Relaxed structures from a DFT study of Sc on B's site in BP (F-43m)

They can include metastable forms and reference structures, such as a clean host or a free molecule. Learned potentials proposed many of the starting structures, and made any amorphous part.

A periodic cell (B63P64Sc, charge +1, atomic moments summing to 0.7 μB), relaxed in r2SCAN with forces of up to 0.16 eV/Å left:
128
Lattice="-9.0723 0 9.0723 0 9.0723 9.0723 -9.0723 9.0723 0" pbc="T T T"
B -2.243 2.245 0.013
B -4.518 4.517 0.004
Sc -8.626 8.51 0.456
B -2.36 0.053 2.349
B -4.553 2.285 2.273
B -0.02 2.356 2.336
B -6.815 4.556 2.269
B -2.28 4.551 2.27
B -4.554 6.816 2.267
P -3.415 3.418 3.404
P -5.685 5.689 3.4
P -7.967 7.968 3.409
P -10.218 10.229 3.42
B -4.544 0.024 4.54
B -6.811 2.284 4.531
B -2.281 2.286 4.545
B -0.013 4.542 4.539
B -4.548 4.55 4.536
B -6.818 6.818 4.529
B -2.279 6.811 4.531
B -9.091 9.091 4.549
B -6.809 11.348 4.548
B -9.079 4.518 4.565
B -11.348 6.806 4.556
B -4.526 9.081 4.558
P -5.681 3.418 5.669
P -7.95 5.682 5.673
P -3.415 5.685 5.669
P -10.216 7.947 5.683
P -5.683 7.951 5.67
P -12.48 10.22 5.676
P -7.946 10.218 5.68
P -10.216 12.486 5.675
B -6.734 0.051 6.725
B -0.023 6.753 6.729
B -9.07 2.245 6.84
B -4.537 2.287 6.801
B -11.334 4.526 6.821
B -2.281 4.546 6.802
B -6.813 4.552 6.803
B -13.6 6.804 6.808
B -9.079 6.813 6.811
B -4.554 6.811 6.804
B -11.348 9.083 6.809
B -6.813 9.079 6.81
B -2.25 9.074 6.832
B -9.083 11.348 6.808
B -4.527 11.335 6.817
B -6.806 13.601 6.803
P -7.942 3.42 7.939
P -10.211 5.677 7.945
P -5.682 5.681 7.942
P -12.475 7.947 7.94
P -7.947 7.947 7.944
P -3.423 7.946 7.936
P -14.735 10.231 7.936
P -10.213 10.214 7.942
P -5.677 10.213 7.944
P -12.481 12.487 7.941
P -7.945 12.475 7.938
P -10.216 14.745 7.937
B -6.745 2.357 9.061
B -9.076 4.547 9.079
B -4.544 4.543 9.071
B -11.346 6.812 9.077
B -6.813 6.812 9.077
B -2.352 6.755 9.054
B -13.608 9.091 9.065
B -9.08 9.08 9.077
B -4.547 9.078 9.08
B -11.348 11.348 9.072
B -6.813 11.346 9.077
B -9.09 13.608 9.065
P -10.218 3.42 10.213
P -12.484 5.681 10.205
P -7.945 5.681 10.211
P -10.213 7.947 10.21
P -5.682 7.947 10.211
P -14.746 7.967 10.189
P -12.476 10.217 10.21
P -7.946 10.214 10.21
P -3.423 10.225 10.213
P -14.715 12.514 10.21
P -10.217 12.475 10.21
P -5.682 12.487 10.206
P -12.519 14.707 10.21
P -7.967 14.744 10.189
P -16.86 10.505 10.365
P -10.584 16.791 10.473
B -6.81 4.549 11.346
B -9.08 6.812 11.343
B -4.552 6.808 11.344
B -11.346 9.08 11.343
B -6.813 9.079 11.343
B -13.608 11.348 11.346
B -9.08 11.346 11.343
B -11.353 13.6 11.348
B -15.858 9.134 11.368
B -9.127 15.844 11.394
P -10.215 5.68 12.475
P -7.944 7.945 12.473
P -12.485 7.951 12.474
P -14.723 10.215 12.506
P -10.211 10.212 12.479
P -5.682 10.218 12.474
P -17.019 12.514 12.513
P -12.476 12.468 12.492
P -7.95 12.485 12.474
P -14.747 14.743 12.48
P -10.223 14.704 12.521
P -12.521 17.012 12.522
B -6.81 6.808 13.603
B -9.075 9.077 13.608
B -11.338 11.335 13.628
B -13.61 13.61 13.618
P -10.217 7.945 14.733
P -7.943 10.223 14.733
P -17.017 14.706 14.707
P -14.706 17.011 14.708
P -12.46 10.196 14.767
P -14.736 12.467 14.752
P -10.2 12.453 14.773
P -12.47 14.733 14.757
P -16.757 16.792 16.646
P -12.454 12.453 17.027
P -14.707 14.703 17.006
P -10.146 10.135 17.083
B -15.833 15.843 18.101

A periodic cell (B26P27Sc), relaxed in r2SCAN with forces of up to 0.28 eV/Å left:
54
Lattice="-6.8043 0 6.8043 0 6.8043 6.8043 -6.8043 6.8043 0" pbc="T T T"
Sc -0.542 0.487 0.519
B -2.285 4.493 2.212
B -4.491 6.74 2.28
P -3.418 3.36 3.337
P -5.69 5.635 3.348
P -7.937 7.886 3.355
B -2.333 6.755 4.432
B -2.283 2.23 4.475
B -4.554 4.496 4.484
B -0.019 4.553 4.535
B -6.816 6.76 4.499
B -4.567 9.051 4.501
P -5.692 3.367 5.608
P -7.962 5.636 5.62
P -3.424 5.634 5.608
P -10.224 7.901 5.604
P -5.692 7.908 5.62
P -7.952 10.169 5.604
B -4.501 2.286 6.724
B -2.339 4.441 6.722
B -4.559 6.762 6.749
B -6.813 4.507 6.75
B -9.093 6.775 6.759
B -6.831 9.036 6.761
P -7.945 3.373 7.862
P -10.227 5.631 7.877
P -5.692 5.641 7.888
P -7.964 7.906 7.888
P -3.422 7.892 7.863
P -10.237 10.181 7.872
P -5.687 10.173 7.875
P -12.169 8.108 8.094
P -8.169 12.107 8.095
B -4.568 4.513 9.04
B -6.827 6.775 9.025
B -9.096 9.04 9.029
B -4.549 9.033 9.014
B -13.586 9.087 9.071
B -6.797 11.239 9.082
B -9.138 13.534 9.075
P -7.958 5.631 10.147
P -5.683 7.904 10.149
P -10.231 7.893 10.168
P -12.513 10.222 10.202
P -7.948 10.175 10.166
P -10.279 12.459 10.203
B -6.813 9.081 11.236
B -4.606 6.769 11.342
B -9.105 11.317 11.304
P -8.139 8.082 12.127
P -10.276 10.223 12.433
P -12.609 12.557 12.518
B -9.137 9.085 13.498
B -11.415 11.361 13.552

A periodic cell (B26P27Sc, charge +2), relaxed in HSE06 with forces of up to 0.17 eV/Å left:
54
Lattice="-6.8043 0 6.8043 0 6.8043 6.8043 -6.8043 6.8043 0" pbc="T T T"
Sc -6.81 6.81 0.79
P -3.401 3.405 3.331
P -5.703 5.704 3.334
P -7.903 7.909 3.336
B -2.255 2.262 4.444
B -4.548 4.548 4.444
B -6.803 6.806 4.51
P -5.678 3.448 5.597
P -7.934 5.675 5.64
P -3.449 5.682 5.594
P -10.157 7.931 5.594
P -5.673 7.938 5.639
P -7.928 10.165 5.597
B -4.457 2.345 6.615
B -2.345 4.465 6.615
B -6.793 4.552 6.777
B -9.058 6.814 6.777
B -4.548 6.799 6.777
B -6.812 9.062 6.777
P -7.934 3.424 7.889
P -10.187 5.674 7.89
P -5.678 5.684 7.916
P -7.927 7.93 7.915
P -3.42 7.938 7.89
P -5.672 10.191 7.89
P -10.205 10.21 8.026
P -12.012 8.403 8.146
P -8.395 12.017 8.143
B -9.06 4.549 9.045
B -11.282 6.829 9.049
B -2.325 6.784 9.049
B -4.546 9.064 9.045
B -6.83 11.28 9.049
B -6.776 2.334 9.05
B -4.572 4.577 9.097
B -6.803 6.807 9.064
B -9.034 9.037 9.097
P -7.935 5.674 10.186
P -10.17 7.936 10.244
P -5.671 7.939 10.185
P -12.48 10.249 10.247
P -7.93 10.17 10.245
P -10.241 12.483 10.244
B -6.814 4.563 11.345
B -9.053 6.793 11.338
B -4.554 6.82 11.339
B -11.333 9.083 11.343
B -6.792 9.051 11.343
B -9.077 11.336 11.342
P -7.95 7.946 12.453
P -10.204 10.209 12.479
P -12.462 12.473 12.456
B -9.074 9.077 13.581
B -11.336 11.34 13.58

A periodic cell (B26P27Sc, charge +1, net moment 1 μB), relaxed in HSE06:
54
Lattice="-6.8043 0 6.8043 0 6.8043 6.8043 -6.8043 6.8043 0" pbc="T T T"
Sc -6.869 6.837 0.714
P -3.398 3.404 3.347
P -5.683 5.688 3.351
P -7.916 7.924 3.356
B -2.26 2.268 4.475
B -4.538 4.542 4.474
B -6.799 6.805 4.512
P -5.678 3.425 5.607
P -7.935 5.672 5.639
P -3.422 5.686 5.604
P -10.181 7.931 5.608
P -5.667 7.941 5.639
P -7.922 10.189 5.609
B -4.474 2.333 6.656
B -2.318 4.489 6.651
B -6.794 4.545 6.775
B -9.062 6.812 6.776
B -4.539 6.8 6.776
B -6.808 9.067 6.776
P -7.931 3.416 7.895
P -10.19 5.671 7.896
P -5.671 5.677 7.91
P -7.931 7.936 7.91
P -3.411 7.938 7.896
P -10.202 10.213 7.916
P -5.667 10.194 7.896
P -12.051 8.355 8.18
P -8.378 12.025 8.216
B -9.059 4.545 9.048
B -4.541 9.065 9.05
B -6.793 2.331 9.077
B -4.55 4.555 9.064
B -11.282 6.804 9.071
B -6.801 6.807 9.053
B -2.325 6.803 9.082
B -9.055 9.059 9.061
B -6.799 11.281 9.075
P -7.93 5.676 10.183
P -10.169 7.935 10.218
P -5.671 7.935 10.185
P -7.928 10.168 10.223
P -12.478 10.251 10.226
P -10.248 12.482 10.231
B -6.8 4.56 11.339
B -9.06 6.806 11.322
B -4.555 6.808 11.341
B -11.334 9.079 11.329
B -6.801 9.061 11.33
B -9.073 11.337 11.332
P -7.969 7.966 12.415
P -10.206 10.21 12.461
P -12.46 12.468 12.458
B -9.078 9.083 13.576
B -11.329 11.334 13.581

A periodic cell (B26P27Sc), relaxed in HSE06 with forces of up to 0.28 eV/Å left:
54
Lattice="-6.8043 0 6.8043 0 6.8043 6.8043 -6.8043 6.8043 0" pbc="T T T"
Sc -6.26 6.316 0.523
B -4.52 2.311 2.213
B -2.314 0.065 2.281
P -3.387 3.444 3.337
P -7.919 7.975 3.349
P -5.671 5.722 3.356
B -4.471 0.05 4.431
B -6.787 2.25 4.536
B -2.251 2.308 4.484
B -9.042 4.558 4.5
B -4.521 4.575 4.476
B -6.793 6.848 4.499
P -5.657 3.439 5.603
P -7.917 5.7 5.62
P -3.384 5.708 5.604
P -10.184 7.974 5.608
P -5.646 7.973 5.62
P -7.917 10.242 5.608
B -4.464 2.364 6.721
B -2.304 4.518 6.723
B -9.049 6.847 6.75
B -6.778 4.572 6.761
B -4.515 6.834 6.759
B -6.796 9.101 6.75
P -7.922 3.435 7.875
P -10.186 5.717 7.863
P -5.644 5.702 7.887
P -7.917 7.968 7.888
P -3.382 7.978 7.876
P -10.176 10.231 7.871
P -5.663 10.235 7.862
P -12.246 8.306 8.094
P -8.244 12.307 8.092
B -9.059 4.575 9.015
B -4.513 4.569 9.028
B -6.781 6.833 9.025
B -9.041 9.096 9.039
B -6.813 2.37 9.083
B -11.275 6.879 9.074
B -6.827 11.327 9.07
P -7.925 5.705 10.15
P -5.651 7.978 10.147
P -10.133 7.955 10.203
P -12.464 10.238 10.166
P -7.901 10.19 10.202
P -10.182 12.519 10.168
B -6.797 4.526 11.235
B -9.001 6.841 11.343
B -11.309 9.096 11.303
P -12.274 12.331 12.126
P -10.136 10.189 12.432
P -7.801 7.853 12.522
B -11.276 11.327 13.498
B -8.997 9.051 13.551

A periodic cell (B26P27Sc, charge +1, net moment 1 μB), relaxed in HSE06 with forces of up to 0.25 eV/Å left:
54
Lattice="-6.8043 0 6.8043 0 6.8043 6.8043 -6.8043 6.8043 0" pbc="T T T"
Sc -6.441 6.477 0.59
P -3.379 3.431 3.324
P -5.67 5.716 3.347
P -7.901 7.954 3.331
B -4.484 0.041 4.446
B -6.776 2.244 4.533
B -2.238 2.292 4.456
B -9.048 4.552 4.501
B -4.514 4.564 4.457
B -6.787 6.837 4.492
P -5.653 3.442 5.592
P -7.912 5.692 5.614
P -3.392 5.703 5.591
P -10.158 7.956 5.586
P -5.643 7.963 5.614
P -7.904 10.213 5.588
B -4.448 2.351 6.662
B -2.298 4.5 6.664
B -9.04 6.836 6.746
B -6.789 9.089 6.746
B -6.774 4.566 6.753
B -4.515 6.823 6.752
P -7.918 3.437 7.868
P -10.176 5.708 7.862
P -5.646 5.698 7.881
P -7.909 7.957 7.884
P -3.389 7.968 7.869
P -10.174 10.223 7.9
P -5.659 10.223 7.862
P -12.12 8.359 8.13
P -8.312 12.165 8.14
B -6.796 2.353 9.05
B -9.05 4.569 9.015
B -4.521 4.571 9.03
B -6.777 6.825 9.023
B -9.028 9.078 9.043
B -4.519 9.101 9.017
B -11.258 6.856 9.064
B -2.299 6.851 9.051
B -6.81 11.301 9.066
P -7.916 5.698 10.147
P -5.649 7.965 10.145
P -10.129 7.953 10.213
P -12.458 10.244 10.176
P -7.903 10.175 10.217
P -10.192 12.506 10.175
B -6.789 4.541 11.255
B -9.002 6.826 11.334
B -11.308 9.097 11.304
P -12.338 12.397 12.227
P -10.158 10.206 12.439
P -7.849 7.894 12.505
B -11.301 11.35 13.522
B -9.025 9.073 13.555

A periodic cell (B26P27Sc, charge -2), relaxed in HSE06 with forces of up to 0.22 eV/Å left:
54
Lattice="-6.8043 0 6.8043 0 6.8043 6.8043 -6.8043 6.8043 0" pbc="T T T"
Sc -6.178 6.19 0.075
B -2.309 0.042 2.311
B -0.042 2.316 2.313
P -3.421 3.422 3.39
P -5.705 5.706 3.371
P -7.968 7.971 3.403
B -4.474 0.09 4.526
B -9.063 4.542 4.53
B -0.09 4.479 4.532
B -4.566 4.566 4.522
B -6.829 6.83 4.535
B -4.542 9.066 4.531
B -2.297 2.298 4.57
P -5.688 3.418 5.656
P -7.952 5.691 5.66
P -3.417 5.687 5.656
P -10.228 7.98 5.696
P -5.69 7.954 5.66
P -7.98 10.231 5.696
B -4.534 2.339 6.834
B -2.336 4.534 6.834
B -6.82 4.556 6.807
B -9.083 6.834 6.811
B -4.553 6.821 6.807
B -6.834 9.085 6.81
P -7.954 3.403 7.92
P -10.223 5.691 7.893
P -5.684 5.687 7.939
P -7.951 7.953 7.938
P -3.4 7.955 7.92
P -10.237 10.238 7.94
P -5.691 10.224 7.892
P -12.442 8.13 8.041
P -8.115 12.441 8.034
B -9.094 4.55 9.057
B -4.562 4.565 9.102
B -11.352 6.845 9.074
B -6.817 6.815 9.094
B -9.088 9.089 9.075
B -4.548 9.096 9.055
B -6.843 11.351 9.075
P -7.96 5.671 10.203
P -10.206 7.925 10.194
P -5.67 7.959 10.199
P -12.533 10.211 10.214
P -7.922 10.204 10.194
P -10.203 12.533 10.209
B -9.071 6.825 11.34
B -6.823 9.068 11.34
P -11.986 11.989 11.909
P -7.848 7.846 12.462
P -10.137 10.139 12.46
B -9.001 9.005 13.579
B -11.239 11.241 13.584

A periodic cell (B26P27Sc, charge -1, net moment 1 μB), relaxed in HSE06 with forces of up to 0.31 eV/Å left:
54
Lattice="-6.8043 0 6.8043 0 6.8043 6.8043 -6.8043 6.8043 0" pbc="T T T"
B -4.515 2.278 2.244
B -2.315 0.035 2.331
B -6.724 4.527 2.31
P -3.377 3.42 3.366
P -5.631 5.712 3.361
P -7.906 7.947 3.367
B -6.767 2.303 4.502
B -2.244 2.278 4.511
B -9.055 4.545 4.548
B -4.512 4.569 4.506
B -6.777 6.819 4.516
B -4.554 0.007 4.554
P -5.643 3.425 5.63
P -7.914 5.685 5.649
P -3.379 5.708 5.62
P -10.188 7.948 5.634
P -5.65 7.957 5.641
P -7.912 10.222 5.629
B -4.499 2.301 6.741
B -2.299 4.523 6.711
B -6.778 4.549 6.781
B -9.051 6.82 6.783
B -4.517 6.816 6.779
B -6.787 9.094 6.786
Sc -7.289 13.406 7.355
P -7.912 3.405 7.898
P -10.19 5.684 7.903
P -5.65 5.681 7.909
P -3.377 7.943 7.905
P -7.92 7.952 7.91
P -10.216 10.197 7.871
P -5.648 10.229 7.909
P -12.321 8.046 7.962
P -8.503 11.871 8.493
B -9.044 4.55 9.038
B -6.785 6.818 9.05
B -9.048 9.085 9.048
B -6.764 2.292 9.054
B -4.531 4.541 9.056
B -11.277 6.841 9.066
P -7.918 5.682 10.178
P -10.172 7.949 10.17
P -5.648 7.95 10.179
P -12.473 10.224 10.181
P -7.893 10.205 10.212
P -10.245 12.49 10.245
B -9.066 6.846 11.287
B -11.32 9.087 11.314
B -13.574 11.348 11.315
P -7.959 8.028 12.321
P -10.197 10.219 12.462
P -12.48 12.479 12.452
B -9.055 9.088 13.557
B -11.324 11.352 13.569

A periodic cell (B26P27Sc, charge +2), relaxed in DD-RSH-CAM with forces of up to 0.21 eV/Å left:
54
Lattice="-6.8043 0 6.8043 0 6.8043 6.8043 -6.8043 6.8043 0" pbc="T T T"
Sc -6.81 6.81 0.794
P -3.401 3.405 3.331
P -5.703 5.705 3.334
P -7.902 7.908 3.336
B -2.255 2.262 4.444
B -4.547 4.548 4.444
B -6.803 6.806 4.511
P -5.679 3.448 5.597
P -7.934 5.675 5.64
P -3.45 5.683 5.593
P -10.156 7.93 5.594
P -5.672 7.939 5.639
P -7.927 10.165 5.597
B -4.457 2.345 6.613
B -2.345 4.465 6.613
B -6.794 4.552 6.777
B -9.058 6.814 6.778
B -4.548 6.8 6.777
B -6.812 9.062 6.777
P -7.934 3.423 7.888
P -10.187 5.673 7.889
P -5.678 5.684 7.915
P -7.927 7.93 7.914
P -3.419 7.939 7.89
P -5.671 10.191 7.889
P -10.205 10.21 8.024
P -12.008 8.407 8.15
P -8.399 12.013 8.147
B -9.06 4.549 9.045
B -11.282 6.828 9.049
B -2.325 6.785 9.049
B -4.546 9.064 9.045
B -6.829 11.28 9.049
B -6.777 2.334 9.05
B -4.573 4.578 9.097
B -6.803 6.807 9.064
B -9.034 9.036 9.097
P -7.934 5.674 10.185
P -10.17 7.935 10.244
P -5.671 7.939 10.185
P -12.48 10.249 10.247
P -7.93 10.169 10.246
P -10.241 12.483 10.244
B -6.814 4.564 11.345
B -9.052 6.793 11.338
B -4.555 6.82 11.339
B -11.333 9.083 11.343
B -6.792 9.05 11.343
B -9.077 11.335 11.342
P -7.948 7.944 12.455
P -10.204 10.209 12.48
P -12.464 12.476 12.458
B -9.073 9.076 13.58
B -11.337 11.34 13.579

A periodic cell (B26P27Sc, charge +1, net moment 1 μB), relaxed in DD-RSH-CAM with forces of up to 0.13 eV/Å left:
54
Lattice="-6.8043 0 6.8043 0 6.8043 6.8043 -6.8043 6.8043 0" pbc="T T T"
Sc -6.86 6.831 0.717
P -3.398 3.405 3.346
P -5.685 5.689 3.357
P -7.915 7.923 3.362
B -2.261 2.27 4.478
B -4.537 4.54 4.477
B -6.8 6.805 4.519
P -5.682 3.427 5.607
P -7.937 5.67 5.639
P -3.423 5.688 5.604
P -10.18 7.928 5.606
P -5.665 7.943 5.639
P -7.918 10.189 5.606
B -4.473 2.333 6.654
B -2.32 4.485 6.651
B -6.795 4.546 6.778
B -9.063 6.812 6.778
B -4.54 6.801 6.778
B -6.807 9.067 6.778
P -7.935 3.417 7.892
P -10.191 5.669 7.893
P -5.672 5.678 7.91
P -7.931 7.935 7.909
P -3.411 7.941 7.894
P -10.204 10.211 7.913
P -5.664 10.195 7.893
P -12.045 8.362 8.188
P -8.386 12.017 8.225
B -9.059 4.546 9.049
B -6.798 2.33 9.075
B -4.549 4.555 9.063
B -11.282 6.8 9.072
B -6.802 6.807 9.055
B -2.323 6.809 9.08
B -9.055 9.059 9.06
B -4.541 9.066 9.051
B -6.795 11.281 9.076
P -7.929 5.676 10.183
P -10.172 7.934 10.215
P -5.672 7.936 10.184
P -12.48 10.248 10.222
P -7.927 10.17 10.221
P -10.244 12.484 10.227
B -6.796 4.56 11.337
B -9.061 6.807 11.321
B -4.553 6.807 11.338
B -11.333 9.08 11.329
B -6.802 9.06 11.33
B -9.074 11.337 11.331
P -7.965 7.961 12.417
P -10.206 10.21 12.464
P -12.464 12.475 12.456
B -9.077 9.081 13.573
B -11.332 11.337 13.576

A periodic cell (B26P27Sc), relaxed in DD-RSH-CAM:
54
Lattice="-6.8043 0 6.8043 0 6.8043 6.8043 -6.8043 6.8043 0" pbc="T T T"
Sc -6.255 6.315 0.535
B -4.52 2.311 2.212
B -2.312 0.066 2.281
P -3.387 3.441 3.337
P -7.92 7.976 3.348
P -5.67 5.723 3.357
B -4.472 0.05 4.432
B -6.784 2.252 4.536
B -2.25 2.308 4.487
B -9.042 4.561 4.498
B -4.519 4.574 4.476
B -6.795 6.849 4.499
P -5.655 3.439 5.604
P -7.917 5.701 5.62
P -3.385 5.708 5.605
P -10.186 7.974 5.607
P -5.646 7.971 5.619
P -7.916 10.242 5.609
B -4.465 2.361 6.722
B -2.301 4.52 6.723
B -9.05 6.848 6.749
B -6.794 9.101 6.749
B -6.778 4.571 6.761
B -4.516 6.833 6.761
P -7.922 3.436 7.876
P -10.185 5.717 7.862
P -5.645 5.7 7.887
P -7.917 7.969 7.886
P -3.382 7.977 7.876
P -10.177 10.233 7.865
P -5.664 10.237 7.861
P -12.247 8.299 8.094
P -8.238 12.309 8.092
B -9.061 4.574 9.016
B -4.513 4.568 9.029
B -6.781 6.834 9.023
B -9.043 9.098 9.035
B -6.814 2.368 9.082
B -11.271 6.877 9.078
B -6.825 11.325 9.075
P -7.923 5.704 10.146
P -5.651 7.977 10.146
P -10.131 7.958 10.204
P -12.468 10.239 10.164
P -7.904 10.187 10.202
P -10.184 12.522 10.166
B -6.797 4.527 11.237
B -9.002 6.837 11.342
B -11.312 9.097 11.302
P -12.275 12.331 12.13
P -10.135 10.189 12.426
P -7.804 7.856 12.518
B -11.274 11.326 13.498
B -8.999 9.053 13.553

A periodic cell (B26P27Sc, charge +1, net moment 1 μB), relaxed in DD-RSH-CAM with forces of up to 0.28 eV/Å left:
54
Lattice="-6.8043 0 6.8043 0 6.8043 6.8043 -6.8043 6.8043 0" pbc="T T T"
Sc -6.438 6.475 0.595
P -3.379 3.431 3.324
P -5.67 5.717 3.347
P -7.901 7.954 3.331
B -4.484 0.041 4.445
B -6.777 2.243 4.534
B -2.239 2.293 4.456
B -9.048 4.551 4.501
B -4.514 4.563 4.458
B -6.788 6.838 4.493
P -5.655 3.442 5.591
P -7.913 5.692 5.614
P -3.392 5.704 5.59
P -10.158 7.955 5.586
P -5.643 7.963 5.614
P -7.903 10.213 5.587
B -4.447 2.352 6.66
B -2.298 4.499 6.662
B -9.04 6.836 6.746
B -6.789 9.089 6.746
B -6.774 4.566 6.753
B -4.516 6.824 6.752
P -7.919 3.437 7.866
P -10.176 5.708 7.861
P -5.647 5.698 7.88
P -7.909 7.957 7.883
P -3.388 7.969 7.867
P -10.174 10.223 7.898
P -5.659 10.224 7.861
P -12.116 8.364 8.134
P -8.318 12.161 8.145
B -9.05 4.568 9.015
B -4.522 4.571 9.03
B -6.777 6.826 9.023
B -9.028 9.078 9.043
B -4.519 9.101 9.017
B -6.798 2.354 9.05
B -11.258 6.855 9.065
B -2.3 6.854 9.052
B -6.809 11.301 9.067
P -7.917 5.698 10.146
P -5.65 7.966 10.145
P -10.128 7.953 10.213
P -12.458 10.244 10.176
P -7.903 10.174 10.217
P -10.192 12.506 10.175
B -6.79 4.541 11.254
B -9 6.827 11.335
B -11.308 9.097 11.304
P -12.337 12.396 12.225
P -10.158 10.206 12.439
P -7.844 7.889 12.51
B -11.301 11.35 13.522
B -9.024 9.072 13.552

A periodic cell (B26P27Sc, charge -2), relaxed in DD-RSH-CAM with forces of up to 0.24 eV/Å left:
54
Lattice="-6.8043 0 6.8043 0 6.8043 6.8043 -6.8043 6.8043 0" pbc="T T T"
Sc -6.178 6.191 0.089
B -2.311 0.045 2.313
B -0.045 2.319 2.314
P -3.421 3.422 3.388
P -5.706 5.707 3.371
P -7.969 7.972 3.403
B -4.476 0.09 4.526
B -9.062 4.54 4.53
B -0.09 4.481 4.533
B -4.566 4.566 4.521
B -6.829 6.831 4.535
B -4.541 9.065 4.531
B -2.298 2.299 4.569
P -5.69 3.42 5.654
P -7.953 5.691 5.659
P -3.418 5.689 5.654
P -10.227 7.98 5.695
P -5.69 7.954 5.659
P -7.98 10.23 5.696
B -4.533 2.341 6.832
B -2.338 4.533 6.833
B -6.82 4.557 6.807
B -9.083 6.834 6.811
B -4.554 6.822 6.807
B -6.834 9.084 6.811
P -7.955 3.404 7.918
P -10.221 5.692 7.892
P -5.685 5.687 7.938
P -7.95 7.953 7.937
P -3.401 7.956 7.918
P -10.238 10.238 7.94
P -5.692 10.221 7.892
P -12.44 8.137 8.044
P -8.121 12.438 8.037
B -9.094 4.549 9.058
B -4.564 4.566 9.103
B -11.352 6.845 9.075
B -6.817 6.815 9.094
B -9.087 9.088 9.075
B -4.547 9.096 9.056
B -6.842 11.35 9.076
P -7.96 5.672 10.201
P -10.203 7.924 10.194
P -5.672 7.96 10.197
P -12.533 10.211 10.214
P -7.921 10.202 10.193
P -10.202 12.533 10.208
B -9.069 6.825 11.342
B -6.824 9.067 11.342
P -11.98 11.983 11.902
P -7.842 7.839 12.465
P -10.135 10.138 12.458
B -8.999 9.003 13.578
B -11.239 11.241 13.584

A periodic cell (B26P27Sc, charge -1, net moment 1 μB), relaxed in DD-RSH-CAM with forces of up to 0.35 eV/Å left:
54
Lattice="-6.8043 0 6.8043 0 6.8043 6.8043 -6.8043 6.8043 0" pbc="T T T"
B -4.515 2.278 2.245
B -2.314 0.035 2.331
B -6.724 4.528 2.31
P -3.376 3.42 3.365
P -5.632 5.713 3.36
P -7.904 7.946 3.365
B -6.765 2.304 4.501
B -2.243 2.278 4.51
B -9.055 4.545 4.549
B -4.512 4.57 4.505
B -6.778 6.819 4.517
B -4.555 0.006 4.554
P -5.643 3.426 5.628
P -7.914 5.685 5.649
P -3.379 5.709 5.621
P -10.186 7.947 5.632
P -5.65 7.956 5.641
P -7.911 10.221 5.628
B -4.497 2.302 6.738
B -2.297 4.525 6.711
B -6.778 4.549 6.781
B -9.051 6.82 6.783
B -4.518 6.817 6.779
B -6.787 9.093 6.786
Sc -7.287 13.407 7.361
P -7.912 3.405 7.897
P -10.19 5.684 7.903
P -5.651 5.681 7.908
P -3.377 7.943 7.904
P -7.92 7.952 7.909
P -10.216 10.197 7.87
P -5.648 10.229 7.908
P -12.318 8.049 7.961
P -8.51 11.863 8.5
B -9.044 4.55 9.038
B -6.785 6.817 9.05
B -9.048 9.085 9.049
B -6.764 2.293 9.053
B -4.532 4.541 9.056
B -11.276 6.841 9.066
P -7.918 5.682 10.178
P -10.171 7.949 10.17
P -5.648 7.949 10.177
P -12.474 10.224 10.181
P -7.894 10.205 10.213
P -10.246 12.489 10.246
B -9.066 6.846 11.287
B -11.32 9.086 11.314
B -13.574 11.349 11.317
P -7.958 8.028 12.321
P -10.198 10.219 12.462
P -12.484 12.482 12.456
B -9.056 9.088 13.557
B -11.326 11.352 13.569

A periodic cell (B26P27Sc), relaxed in HSE06:
54
Lattice="-6.8043 0 6.8043 0 6.8043 6.8043 -6.8043 6.8043 0" pbc="T T T"
Sc -0.544 0.487 0.525
B -2.284 4.494 2.212
B -4.493 6.741 2.28
P -3.417 3.363 3.337
P -5.688 5.633 3.348
P -7.941 7.886 3.357
B -2.333 6.756 4.433
B -2.285 2.23 4.477
B -4.553 4.497 4.487
B -0.022 4.552 4.535
B -6.814 6.76 4.497
B -4.567 9.048 4.498
P -5.691 3.367 5.609
P -7.963 5.639 5.619
P -3.423 5.635 5.608
P -10.225 7.901 5.606
P -5.692 7.908 5.62
P -7.955 10.17 5.606
B -4.502 2.285 6.725
B -2.34 4.443 6.724
B -6.815 4.507 6.749
B -4.56 6.761 6.749
B -9.093 6.776 6.76
B -6.83 9.038 6.76
B -4.607 11.357 6.75
P -7.946 3.372 7.863
P -10.227 5.633 7.878
P -5.693 5.639 7.886
P -7.962 7.908 7.887
P -3.425 7.892 7.863
P -10.235 10.179 7.869
P -5.688 10.173 7.878
P -12.177 8.103 8.089
P -8.163 12.115 8.091
B -4.566 4.511 9.036
B -6.828 6.774 9.023
B -9.094 9.04 9.029
B -4.548 9.034 9.016
B -13.587 9.086 9.074
B -6.797 11.241 9.082
B -9.14 13.535 9.075
P -7.958 5.633 10.147
P -5.687 7.905 10.147
P -10.229 7.892 10.166
P -12.51 10.225 10.202
P -7.945 10.174 10.165
P -10.28 12.456 10.203
B -6.812 9.081 11.238
B -4.606 6.772 11.339
B -9.101 11.316 11.302
P -8.137 8.081 12.132
P -10.277 10.223 12.427
P -12.602 12.551 12.513
B -9.138 9.086 13.499
